First-principles data

1. Ag2NbO6Ta in R-3, No. 148: WC volume per atom 12.0 Å^3/atom
2. SSeTi, free-standing 2D crystal: r2SCAN (remark: doubtful) E_vac − EF 5.52 eV
3. HgPbAsBi in R3m: rSCAN (remark: doubtful: it includes the strain energy of another functional's geometry) formation energy from the elements 0.17 eV atom⁻¹
4. Ge2LaMn2 in I4/mmm, No. 139: PBE DOS within ~0.2 eV of EF 0.664 states/eV per atom, spin polarisation near the Fermi level -32.20 %, maximum site-projected spin moment 2.134 Bohr magnetons [observed: ordered moment = 3.13 μB (for Mn, roughly, the total of in-plane spiral and ferromagnetic components, at 28 K, by neutron diffraction, on a powder)]
5. PdSeTe in P21/c, No. 14: PBE volume per atom 23.2 Å^3/atom
6. CrO4Ti in Pmn21, No. 31, +0.75% shear strain between [010] and [001]: r2SCAN net spin moment 0.33 μB per atom
7. Cl4MgZn in P-4m2, No. 115, -1% uniaxial strain along [110]: LAK (remark: doubtful) mh* (harmonic average over directions) 1.754 mₑ
8. As5Ga3In2 in R3m, No. 160: LDA volume per atom 24.4 Å^3/atom
9. Al2CNTi4 in P-3m1, No. 164, at 10 GPa: PBEsol unit-cell edge length a 2.950 Å, c-axis lattice parameter 13.32 Å, mass density 4.490 g/cc, mean nearest-neighbor separation 2.230 Å, minimum distance from Al to its nearest neighbors 2.761 Å, d_max from Al to its first coordination shell 2.950 Å [observed: Ti2AlC0.5N0.5 (alloy, 211 MAX phase, P63/mmc) at ambient pressure: density = 4.2 g/cm³]
10. GeO8Si2Sn in Immm, No. 71, +2% uniaxial strain along [100]: PBEsol mh* (harmonic average over directions) 1.302 mₑ, energy difference ΔE with respect to the unstrained lattice 4.639 meV/atom, applied uniaxial stress (σ > 0 for tension) 8.100 GPa
11. ferroelectric lithium niobate, -2% uniaxial strain along [11-20]: HSE06@PBE computed band-gap energy 5.40 eV [observed: unstrained LiNbO3 (R3c): band gap = 4.09 eV (UV absorption edge)]
12. aluminum in Fm-3m, No. 225: PBE DOS within ~0.2 eV of EF 0.387 states/eV per atom, average band velocity magnitude at EF 14.97 10⁵ m/s
13. C4NiSc3 in Immm, No. 71: PBEsol DOS within ~0.2 eV of EF 0.303 states/eV per atom
14. Na2O8V3Zn in R-3m, No. 166: r2SCAN net spin moment 0.21 μB per atom
15. CsPt3RbS4 in Cmmm, No. 65: r2SCAN mass density 6.487 g/cc, mean nearest-neighbor separation 2.650 Å, unit-cell edge length a 10.95 Å, lattice constant b 13.53 Å, c-axis lattice parameter 6.439 Å
16. AuScSn2O6 in Pmm2: PBE electron effective mass 0.26 mₑ
17. Pt3Se10Sn2 in P-3m1, No. 164, on the lattice of Ti2Pt3Se10: PBE+D3(BJ) DOS within ~0.4 eV of EF 0.203 states/eV per atom
18. BST50 in Fm-3m, No. 225, -1% uniaxial strain along [110]: PET-OMAD-S (machine-learned potential) energy difference ΔE with respect to the unstrained lattice 1.064 meV/atom, applied uniaxial stress (σ > 0 for tension) -2.826 GPa
19. HfO8SiTi2 in Pmm2, No. 25: GW (G₀W₀@PBE) computed direct band gap 4.155 eV
20. IrPtSi2 in Pmn21: PBEsol volume per atom 14.4 Å^3/atom
21. FeO2Zn in Pmmm, No. 47: PET-OMat-S (machine-learned potential) (remark: doubtful) bulk modulus 148 GPa
22. GaIn4Sb5 in R3m, No. 160, at 1.5 GPa: LDA (remark: doubtful) DOS within ~0.2 eV of EF 0.023 states/eV per atom
23. cassiterite (tin dioxide), +3% biaxial strain in the (001) plane, other dimensions held: PET-MAD-S 1.6 (machine-learned potential) frequency of the lowest Γ-point optical mode (negative values denote imaginary frequencies) 127.1 cm^-1
24. Bi2FeO6Sc in P4/mmm, No. 123: PBEsol formation energy from the elements -1.65 eV atom⁻¹
25. Si3GeP4SeO in P1: LDA (remark: doubtful) mh* (harmonic average over directions) 0.264 mₑ
26. AsGaLuP in Pmm2, No. 25, +1.6% biaxial strain in the (010) plane, other dimensions held: PET-OMat-S (machine-learned potential) frequency of the lowest Γ-point optical mode (negative values denote imaginary frequencies) 62.19 cm^-1
27. CdHgS5Zn3 in R3m, No. 160, -2.25% biaxial strain in the (11-20) plane, other dimensions held: LDA mh* (harmonic average over directions) 0.384 mₑ, energy difference ΔE with respect to the unstrained lattice 12.20 meV/atom, average of the two in-plane principal stresses (tension taken as positive) -4.344 GPa
28. AlIn5N6 in Cm, No. 8: PBE (remark: doubtful: it includes the strain energy of another functional's geometry) formation energy from the elements -0.08 eV atom⁻¹
29. fluorite-type AuGa2: PBE elastic constant C44 21.76 GPa
30. CdMn2O6Si in P-3m1, No. 164: PBE (remark: not the ground state) net spin moment 0.80 μB per atom
31. SiTe6Ti2 in C2/m, No. 12, -1% biaxial strain in the (001) plane: r²SCAN+rVV10 DOS within ~0.2 eV of EF 0.409 states/eV per atom
32. B2NAs in P-6m2: rev-vdW-DF2 (remark: without LO-TO splitting) top zone-centre optical mode 1187 cm^-1